DFT results

Within PET-OMat-S (machine-learned potential), Nb₂FePtSn₂ [#122] (+3% biaxial strain in the (100) plane) is found to have a volume of 19.9 Å³ per atom. Within DFT (PBEsol), Li2PdAl [F-43m] is found to have a volume of 13.7 Å³ per atom. In the lab, it shows a volume of 13.72 Å³/atom (diffraction). Within r2SCAN meta-GGA, Cd₄SbAsI₂ [#82] is found to have a volume of 36.0 Å³ per atom. Within r2SCAN+D3(BJ), Pb₂Ca₂IBr₇ [#8] is found to have a volume of 35.4 Å³ per atom. CaNiAsN [P4/nmm] was studied in HSE06 hybrid DFT, where its volume equals 14.7 Å³ per atom. Within DFT (PBEsol), TiSi2C3 [P3m1] is found to have a volume of 11.2 Å³ per atom. Within PET-OMAD-S+D3(BJ) (machine-learned potential), Sb₂Se₂Te [#166] is found to have a volume of 26.3 Å³ per atom. In experiments on Sb2Se2Te (R3m), the volume is 28.79 Å³/atom (diffraction). Within r2SCAN+D3(BJ), AlSiP [Cm] is found to have a volume of 20.3 Å³ per atom. LiMgTlO₃ [#44] was studied in PET-OMat-S (machine-learned potential), where its volume equals 11.6 Å³ per atom. Within PBE0+SOC, Be2Zn3S4Se [I-4m2] is found to have a volume of 18.1 Å³ per atom. Within PET-OMat-S (machine-learned potential), L12 Mn3Ge [Pm-3m] is found to have a volume of 12.2 Å³ per atom. trirutile-type NiTa₂O₆ was studied in DFT (PBEsol), where its volume equals 11.2 Å³ per atom. Experiment gives NiTa2O6 (P42/mnm) a volume of 11.33 Å³/atom (diffraction).